Calculated properties

DFT-PBEsol predicts that Ca3CrN3 (Cmcm) has a V/N of 15.0 Å^3/atom. In the lab, Ca3CrN3 (Cmcm) shows a volume of 15.72 Å³/atom (diffraction). DFT-PBEsol gives orthorhombic Co₃Pd₄Ni (Pmm2) (+0.5% axial strain in the [010] direction) a net magnetic moment μ of 0.99 μB/atom. rev-vdW-DF2 predicts that trigonal PbAs (P3̄m1) has an enthalpy of formation of 0.19 eV per atom. DFT-HSE06 gives tetragonal Ca₂Ir₄ZnPb₃ (P4̄m2) a V/N of 21.5 Å^3/atom. rMS-RPBEl gives orthorhombic HfTiW₂Si₄ (Pmmm) an average DOS within approximately ±0.2 eV of the Fermi level of 0.523 states/eV per atom. RS-DDH gives orthorhombic Zn₂AlNO₂ (Cmc2₁) a calculated Eg^dir of 3.771 eV. DFT-HSE06 gives Sr2CaMgCl8 (Cmmm) (+2% biaxial strain in the (100) plane) a lattice parameter a of 9.042 angstrom, a b-axis lattice constant of 9.360 angstrom, a c of 8.569 angstrom, a density of 2.396 g/cm3, a mean distance to the closest neighbouring atom of 2.652 angstrom and a shortest Cl–neighbor distance in the first coordination shell of 2.516 angstrom. HLE17 predicts that tetragonal Cs₂HfBr₅I (I4mm) (remark: doubtful) has a CBM effective mass of 2.55 m₀. DD-RSH-CAM predicts that triclinic C₁₀H₁₆N₂Se₂ (P1̄) (at a pressure of 1 GPa) has a calculated Eg^dir of 4.737 eV. MACE-MPA-0 (machine-learned potential) gives PdCo3 (P-6m2) an elastic stiffness c44 of 70.49 GPa, a Poisson's ratio (Hill) of 0.302, an aggregate compressional wave velocity VP of 5.634 km/s, a vt (polycrystal) of 3.000 km/s and an elastic-constant Debye temperature TD of 433.5 K. HSE03 predicts that Cu3Mg (Pm-3m) has an average DOS within approximately ±0.2 eV of the Fermi level of 0.255 states/eV per atom. r2SCAN+D3(BJ) gives tetragonal SrAg₂Si₂ (I4/mmm) (biaxially strained by -1% in the (001) plane) an average DOS within approximately ±0.2 eV of the Fermi level of 0.276 states/eV per atom. r2SCAN+D3(BJ) gives C4H4Cl2 (P-1) (at 1.5 GPa) a V/N of 11.7 Å^3/atom. r2SCANh gives monoclinic SrYLuF₈ (C2/c) (remark: doubtful: it includes the strain energy of another functional's geometry) a ΔE relative to the C2 configuration of -0.262 meV per atom. r2SCAN+rVV10 gives NbIrCu4 (F-43m) a calculated band-gap energy of 0.00 eV. DFT-r2SCAN predicts that tetragonal Mn₄CoAl₅ (P4/mmm) (biaxially strained by +0.5% in the (001) plane) has a lattice strain Δd/d0 of the (001) planes of -0.634 %.